DFT results

Calculations on ordered TaZrGe0.5Si0.5 (P4mm) with HISS+SOC yield a volume of 17.7 Å³ per atom. Calculations on CoSn2 (Fm-3m) ((001) plane strained biaxially by +0.5%) with optB88-vdW yield a volume of 21.0 Å³ per atom. In experiments on unstrained CoSn2 (I4/mcm), the volume is 18.42 Å³/atom (diffraction). With r²SCAN-L, we obtain for HfNb2Si2C5 (R3m) a volume of 13.1 Å³ per atom. Calculations on MgO2 (Pa-3) with PET-OMAD-S (machine-learned potential) yield a volume of 9.5 Å³ per atom.